{"compound": "SiC", "space_group": "P3m1, trigonal", "system": "[1-100] axis strained uniaxially by +1%", "observed": "unstrained SiC (4H, P63mc): thermal conductivity = 4.9 W/(cm K) (300 K), thermal conductivity = 345 W/(m K) (single crystal, along c, 300 K, semi-insulating); unstrained SiC (6H, P63mc): thermal conductivity = 490 W/(m K) (single crystal, in the basal plane, 300 K, high purity)", "method": "PET-OMAD-S (machine-learned potential)", "directionally averaged lattice thermal conductivity κ_L at 300 K [W/(m·K)]": 289.2, "lattice thermal conductivity perpendicular to the c axis at 300 K [W/(m·K)]": 329.9, "phonon thermal conductivity along the c-axis at 300 K [W/(m·K)]": 208.0, "Tr(κ_L)/3 at 300 K with zero isotopic mass variance [W/(m·K)]": 323.0}
{"compound": "Cu2O", "space_group": "Pn-3m, cubic", "system": "(001)-plane biaxial strain: -1.5%", "observed": "unstrained Cu2O (Pn-3m): band gap = 2.17 eV (0 K, direct)", "method": "DFT-PBEsol", "calculated E_gap [eV]": 0.5}
{"compound": "Mo3ZrN4", "space_group": "P-6m2, hexagonal", "method": "DFT-PBE", "density of states within about 0.2 eV of the Fermi energy [states/eV per atom]": 0.438}
{"compound": "rock-salt BaSe", "observed": "a = 6.6 Å, density = 5.02 g/cm³ (cubic, 298 K)", "method": "DFT-PBEsol", "a-axis lattice constant [Å]": 6.559, "theoretical density [g/cm3]": 5.092, "mean NN distance [Å]": 3.279, "mean Se–neighbor distance (6 nearest neighbors) [Å]": 3.279}